First-principles data

rhombohedral Sc3PS7 (R3m, No. 160), at 4 GPa
functional: PET-MAD-S 1.6 (machine-learned potential)
average volume per atom: 21.9 Å^3/atom

tetragonal BiScAl2O6 (I-42m, No. 121), at 2 GPa
functional: MACE-MPA-0 (machine-learned potential)
average volume per atom: 10.3 Å^3/atom

hexagonal Ta5As6 (P6_3/mcm, No. 193)
functional: DFT (PBE)
average volume per atom: 18.8 Å^3/atom

cubic FePt (Pm-3m, No. 221)
functional: DFT (PBE)
remark: not the ground state
average volume per atom: 14.3 Å^3/atom
experimental value: FePt (P4/mmm): volume = 13.80 Å³/atom (diffraction)

Ba2ZrPbO6 (Fm-3m)
functional: MACE-MPA-0 (machine-learned potential)
average volume per atom: 15.9 Å^3/atom

orthorhombic TiTaCo3Al3 (Pmm2, No. 25)
functional: DFT (PBEsol)
average volume per atom: 13.2 Å^3/atom

orthorhombic TaVO5 (Pmn2_1, No. 31)
functional: WC
average volume per atom: 12.9 Å^3/atom
experimental value: TaVO5 (Pnma): volume = 16.19 Å³/atom (diffraction)

monoclinic In4AlSbPAs5 (Cm, No. 8)
functional: DFT (PBEsol)
average volume per atom: 27.4 Å^3/atom

B1 LaS
functional: SCAN
average volume per atom: 25.5 Å^3/atom
experimental value: volume = 25.08 Å³/atom (diffraction)

orthorhombic ordered In0.75Ga0.25Sb0.5P0.5 (Cmm2, No. 35), at 4 GPa
functional: DFT (PBE)
average volume per atom: 27.9 Å^3/atom

monoclinic ordered Hf0.5Zr0.5O2 (P2_1, No. 4), biaxial ε_∥ = +3.6%, (010) plane
functional: DFT (PBEsol)
average volume per atom: 11.9 Å^3/atom

monoclinic Ce3ZrO8 (C2/m, No. 12), biaxial ε_∥ = +0.75%, (100) plane
functional: PET-OMat-S (machine-learned potential)
average volume per atom: 13.0 Å^3/atom